First-principles data

Q: What does HSE06 give for InAlSb2 in I-42d?
A: The calculated band gap is 1.26 eV.

Task: estimate the r²SCAN, averaged at 300 K, over all directions result for Ra2PbTiO6 in P4mm.
Answer: mean hole mass 1.78 mₑ

Q: What does r²SCAN+DMFT at 600 K with a fixed double counting, paramagnetic, from the conductivity under 0.5 eV give for DyFeSi3 in I4mm (double counting: fixed, bands: r2scan, kelvin: 600, wavelength: 5000)?
A: The plasma energy of the conductivity under 0.5 eV by DMFT is 3.65 eV.

Task: estimate the r²SCAN result for CaLuHf2N4 in P2/m.
Answer: contrast of the reflectance between polarisations at 633 nm 3 points, mean ε2 of the transitions between bands from 800 to 2500 nm 0.7, mean absorption of a small sphere in water from 700 to 1350 nm 36.2 μm² per μm³ and mean absorption of a small sphere in water from 400 to 700 nm 4.1 μm² per μm³

Task: estimate the r²SCAN+U result for Na2MgMnF6 in Pna21.
Answer: largest atomic moment 4.24 μB, magnetisation 0.00 T and lead of parallel spins over the best other order -9 meV per magnetic atom

Q: What does r²SCAN give for Cu2SiS3 in Imm2?
A: The bulk modulus is 89 GPa.

Task: estimate the AMSET without the carriers' screening of phonons (r²SCAN's bands fitted to HSE06's, with spin-orbit coupling) result for KAg3Sn4Si6As12 in R3m (temperature: 300, bands: hse06, carriers: holes, doping: 19).
Answer: mobility of holes at 300 K by AMSET 110 cm²/(V s), mobility of holes at 300 K by AMSET along the second-best axis 71 cm²/(V s), share of polar phonons in the pure crystal's scattering of holes at 300 K 90 %, rate at which polar phonons scatter holes in the pure crystal at 300 K 25.3 per ps, mobility with 10¹⁹ holes per cm³ at 300 K by AMSET 74 cm²/(V s) and conductivity with 10¹⁹ holes per cm³ at 300 K by AMSET 118 S/cm

Q: What does r²SCAN give for Ir4Ga8Si in Cmce?
A: The shear modulus is 85 GPa and the Young's modulus is 220 GPa.

Q: What does r²SCAN give for MgCr2O4 (magnesium chromite) in Fd-3m?
A: The mean linear thermal expansion at 300 K in the full quasi-harmonic approximation by r2SCAN is 4.7 10⁻⁶/K, the share of the positive part of the expansion at 300 K that modes with a negative Grüneisen parameter cancel, by r2SCAN is 4 % and the ratio of the lattice thermal conductivity to the linear expansion at 300 K in r2SCAN is 11.83 MW/m.
As measured, MgCr2O4 (Fd-3m) has a linear thermal expansion coefficient of 7.2 10⁻⁶/K (spinel, mean value).

Task: estimate the r²SCANh result for LaHfTaO6 in Pna21.
Answer: volume 13.3 Å³/atom

Q: What does r²SCAN give for TiSnF6 in P1?
A: The shear modulus is 12 GPa and the Young's modulus is 29 GPa.

Q: What does r²SCAN give for the (21-30) face of NaI (sodium iodide) in P63/mmc?
A: The surface energy is 0.12 J/m2.

Task: estimate the r²SCAN result for Cs5KTi2O7 in P21.
Answer: density 4.33 g/cm³, energy above competing phases 2 meV/atom and cohesive energy 4.63 eV/atom

Q: What does HSE06 give for CdP2 (cadmium diphosphide) in I4122?
A: The calculated least direct gap is 2.18 eV.
In the lab, CdP2 (P43212) shows a band gap of 2.02 eV (single crystal, 293 K).

Task: estimate the r²SCAN result for Sc8MoB12O3 in P-3m1.
Answer: bulk modulus 205 GPa

Task: estimate the r²SCAN result for NbW3 in Fm-3m.
Answer: spin polarisation of the current, negative for the minority spin 0.00 %, lowest plasma frequency of any direction 7.03 eV, highest plasma frequency of any direction 7.03 eV, resistivity times mean free path 9.3 10⁻¹⁶ Ω m², resistivity times mean free path, along the best axis 9.3 10⁻¹⁶ Ω m² and resistivity times mean free path, along the worst axis 9.3 10⁻¹⁶ Ω m²